DFT results

* MgZn5S4Se2 in P3m1, (0001) plane strained biaxially by +1%: optPBE-vdW calculated lowest direct band-gap energy E_dir 1.443 eV
* LiNbO3-type LiTaO3, (10-10) plane strained biaxially by -0.8%: TASK calculated lowest direct band-gap energy E_dir 4.976 eV; vs measured: unstrained LiTaO3 (R3c): smallest direct gap 4.9 eV (298 K)
* NaNbS2 in P63/mmc: WC calculated lowest direct band-gap energy E_dir 1.393 eV
* lead hafnium titanium oxide (Pb2HfTiO6) in R3, lattice fixed to that of Pb2HfZrO6: PBEsol calculated lowest direct band-gap energy E_dir 2.584 eV
* Pb2SnGeP4 in I-4: HSE06 calculated lowest direct band-gap energy E_dir 0.577 eV, harmonic average of the effective mass of holes over crystal directions 0.486 m₀
* CdAlSbSe in R3m: revM11 calculated lowest direct band-gap energy E_dir 5.353 eV
* h-BN, shear strain of +4.5% between the [0001] and [1-100] directions: GW (G₀W₀@HSE06) calculated lowest direct band-gap energy E_dir 6.845 eV; vs measured: BN (hexagonal (h-BN), P63/mmc): smallest direct gap 6.45 eV (film, doped, 300 K, photocurrent excitation spectroscopy)
* CsScSeTe in R3m, lattice fixed to that of CsYSeTe: GW (G₀W₀@HSE06) calculated lowest direct band-gap energy E_dir 2.859 eV